DFT results

La2Cu2In (Immm) was studied in hybrid DFT (HSE06), where its average DOS within approximately ±0.2 eV of the Fermi level equals 0.588 states/eV per atom.
Within SevenNet-l3i5 (machine-learned potential), LaTiPd2Zn (I-4m2) is found to have a C44 of 14.86 GPa, a Poisson's ratio from the Hill-averaged bulk and shear moduli of 0.416, a v_L (polycrystal) of 3.973 km/s, an aggregate shear-wave velocity V_S of 1.507 km/s and a Debye temperature from elastic constants of 186.9 K.
Na3Ag2AuCl6 (C2/m) was studied in RS-DDH, where its theoretical minimum vertical band gap equals 6.240 eV.
Within GFN1-xTB (tight binding), germanium carbide (R-3m) (biaxial ε_∥ = -1%, (0001) plane) is found to have a theoretical band-gap energy of 1.3 eV.
Within PET-MAD-S 1.6+D3(BJ) (machine-learned potential), Sc2CF2 (R-3m) (+0.75% biaxial strain in the (0001) plane) is found to have a V/N of 13 Å³ per atom.
HfCo2Ga (Fm-3m) (-2% uniaxial strain along [111]) was studied in AM05, where its V/N equals 13 Å³ per atom.
CrMoSi4C6 (P3m1) was studied in TM, where its net magnetization equals 0.2 μB per atom.
Within MACE-MPA-0 (machine-learned potential), Sc2ZrAlN (P4/mmm) is found to have a Voigt–Reuss–Hill shear modulus of 78.83 GPa, a modulus of elasticity (Hill average) of 191.1 GPa, a C11 of 197.2 GPa, a C12 of 66.35 GPa, a C13 of 62.31 GPa and a C33 of 220.0 GPa.
Within DFT (r2SCAN), Nb3NiMo4 (P4/mmm) (remark: without LO-TO splitting) is found to have a highest optical phonon frequency at Γ of 253 cm⁻¹.
Within hybrid DFT (HSE06), Cs2Sr2PAs (P4mm) is found to have a theoretical band-gap energy of 1.7 eV.
Within MS-PBEl, LiMgBi (R-3m) is found to have a m_h* (harmonic average over directions) of 0.142 m0.
Within DFT (r2SCAN), CaNi3In2 (P6/mmm) is found to have a density of 7.020 g/cm³, an avg. NN distance r_NN of 2.674 Å, a unit cell dimension a of 5.467 Å, a lattice parameter c of 4.075 Å and a mean distance between the indium site and the 6 closest atoms of 2.577 Å.
InGa4N3As2 (R3m) was studied in DFT-LDA, where its V/N equals 16 Å³ per atom.
rock-salt cesium fluoride (Fm-3m) (biaxial ε_∥ = +1.5%, (001) plane) was studied in DFT (PBEsol) (remark: without LO-TO splitting), where its highest optical phonon frequency at Γ equals 126 cm⁻¹. In experiments on CsF (Fm-3m), the highest zone-centre phonon is 127 cm⁻¹ (film, far-infrared transmission).
In4AsPBi2 (I-4) (biaxial ε_∥ = +0.75%, (001) plane) was studied in DFT (r2SCAN), where its V/N equals 32 Å³ per atom.
LiYSSe (R3m) was studied in DFT (PBEsol), where its C13 equals 24.45 GPa, its C33 equals 71.90 GPa, its C44 equals 22.43 GPa, its Poisson's ratio from the Hill-averaged bulk and shear moduli equals 0.248, its v_L (polycrystal) equals 4.624 km/s and its aggregate shear-wave velocity V_S equals 2.677 km/s.
Pt2GeO6 (C2/m) was studied in r²SCAN+rVV10, where its V/N equals 11 Å³ per atom.
Within DD-RSH-CAM, indium(I) bromide (Cmcm) (with the lattice vectors of InI) is found to have a theoretical band-gap energy of 2.8 eV. As measured, unstrained InBr (Cmcm) has a band gap of 2.13 eV (single crystal, 2 K, wavelength-modulated absorption).
Within HISS+SOC, BaAgIn6 (P4/mmm) is found to have a V/N of 28 Å³ per atom.
Within DFT-LDA, InGa5Sb6 (P3m1) (remark: doubtful: it includes the strain energy of another functional's geometry) is found to have a ΔH_f of -0.1 eV per atom.
Within DFT (PBEsol), Ca3Zn3Bi2SbH3 (R3) (remark: doubtful) is found to have an orientationally averaged electronic relative permittivity ε_r,∞ of 14.36 and a n_∞ (orientational average) of 3.790.
HgZn8 (I4/mmm) was studied in DFT (r2SCAN), where its lowest optical phonon frequency at Γ (imaginary shown as negative) equals 45.68 cm⁻¹.
RhAl4 (R-3m) was studied in DFT (r2SCAN), where its average DOS within approximately ±0.2 eV of the Fermi level equals 0.470 states/eV per atom.
Within DFT (r2SCAN), MgHg3SeSTe2 (Pm) is found to have a ΔH_f of -0.5 eV per atom.